CaF2 [Fm-3m] by r²SCAN+D3 (remark: without LO-TO splitting) => highest zone-center phonon frequency 333 cm-1; vs expt.: highest zone-centre phonon 323 cm⁻¹ (fluorite, single crystal, 300 K, Raman spectroscopy)
β-Ag2MoO4 by DFT (PBEsol) (remark: without LO-TO splitting) => highest zone-center phonon frequency 838 cm-1; vs expt.: highest zone-centre phonon 873 cm⁻¹ (powder, micro-Raman)
rock salt IRb by r²SCAN+rVV10 (remark: without LO-TO splitting) => highest zone-center phonon frequency 82 cm-1; vs expt.: IRb (Fm-3m): highest zone-centre phonon 76 cm⁻¹ (film, far-infrared transmission)
zircon-type ScPO4 [I41/amd] by DFT (PBE) (remark: without LO-TO splitting) => highest zone-center phonon frequency 1033 cm-1
TbMnO3 [Pnma] by LAK (remark: without LO-TO splitting) => highest zone-center phonon frequency 610 cm-1; vs expt.: highest zone-centre phonon 644.4 cm⁻¹ (orthorhombic perovskite, single crystal, 300 K, far-infrared reflectivity)
Ge-I by RPBE (remark: without LO-TO splitting) => highest zone-center phonon frequency 267 cm-1; vs expt.: highest zone-centre phonon 301 cm⁻¹ (diamond type, Raman scattering)
diamond cubic Si [Fd-3m] by r²SCAN+D3 (remark: without LO-TO splitting) => highest zone-center phonon frequency 524 cm-1; vs expt.: highest zone-centre phonon 520.4 cm⁻¹ (diamond cubic, Raman spectroscopy)
zinc blende AsGa [F-43m] by PBE0 (remark: without LO-TO splitting) => highest zone-center phonon frequency 270 cm-1; vs expt.: highest zone-centre phonon 269.1 cm⁻¹ (polycrystal, 295 K, micro-Raman)
CrO6Sc3 [R-3] by BEEF-vdW (remark: without LO-TO splitting) => highest zone-center phonon frequency 655 cm-1
wurtzite BeO [P63mc] by DFT (PBEsol) (remark: without LO-TO splitting) => highest zone-center phonon frequency 872 cm-1; vs expt.: highest zone-centre phonon 1097 cm⁻¹ (bromellite, Raman)
hcp Zn [P63/mmc] by B3LYP (remark: without LO-TO splitting) => highest zone-center phonon frequency 88 cm-1; vs expt.: highest zone-centre phonon 4.57 THz (hcp, 80 K, Γ3+ mode)
S3Zr [P2_1/m] by OFR2 (remark: without LO-TO splitting) => highest zone-center phonon frequency 516 cm-1; vs expt.: highest zone-centre phonon 530 cm⁻¹ (298 K, Ag mode, Raman)